Simulation summary

Crystal & Space group & Theory & Energy of formation [eV per atom] & measured \\
\hline
Li3CuO2F2 & Cmmm & r2SCAN & -2.19 & - \\
Rb4Pa3UO12 & Im-3m & r2SCAN & -3.31 & - \\
CS$_{2}$Sc$_{3}$ & No. 12 & r2SCAN & -1.78 & - \\
CuPd2PtO6 & Cmmm & r²SCAN+U & -0.67 & - \\
uranium beryllide & No. 226 & r2SCAN & -0.12 & formation enthalpy -39.3 kcal/mol, or -0.122 eV/atom (298 K, solution calorimetry) \\
F$_{4}$K$_{2}$Pb & No. 55 & r2SCAN & -2.76 & - \\
BaMg$_{2}$N$_{2}$ & No. 164 & r2SCAN & -0.75 & - \\
CrRuV$_{4}$ & No. 65 & r2SCAN & -0.23 & - \\
FrPtSb & No. 14 & r²SCAN+rVV10 & -0.53 & - \\
Ir$_{2}$MgSc$_{8}$ & No. 12 & r2SCAN & -0.44 & - \\
Al$_{4}$Mn & No. 8 & r2SCAN & -0.16 & Al4Mn (P63/mmc): formation enthalpy -108.4 kJ/mol \\
InLi$_{8}$O$_{6}$ & No. 148 & r2SCAN & -1.85 & - \\
BiHgTeI & P3m1 & r²SCAN+rVV10 & -0.20 & - \\
Mo$_{2}$W & No. 139 & r2SCAN & 0.00 & - \\
AtCl$_{8}$Cs$_{5}$S$_{4}$U$_{2}$ & No. 71 & r²SCAN+rVV10 & -1.98 & - \\
BaAl11 & I41/amd & r2SCAN & -0.07 & - \\